Simulation summary

r2SCAN meta-GGA gives Fe1 N2 Zr4 in Cmcm an E<sub>form</sub> of -1.2 eV atom⁻¹. r2SCAN meta-GGA predicts that B20 RhGe in P213 has an E<sub>form</sub> of -0.5 eV atom⁻¹. Measurements on RhGe (Pnma) find a formation enthalpy of -110 kJ/mol, or -0.59 eV per atom (by direct synthesis calorimetry). r²SCAN+U gives F6 Tl2 W1 in P2<sub>1</sub>/c an E<sub>form</sub> of -2.4 eV atom⁻¹. r2SCAN meta-GGA gives Ir1 Mn4 Zr5 in P4/mmm an E<sub>form</sub> of -0.2 eV atom⁻¹.